First-principles data

formula, space group, case, functional, calculated electronic band gap [eV], measured
MgSn4S3Se2, Cm, -, PBE0@PBE, 1.0, -
LaNbO4, P-4m2, pressurized to 12 GPa, GGA-PBEsol, 1.3, "LaNbO4 (monoclinic fergusonite, C2/c) at ambient pressure: band gap 4.35 eV (powder, UV-vis diffuse reflectance)"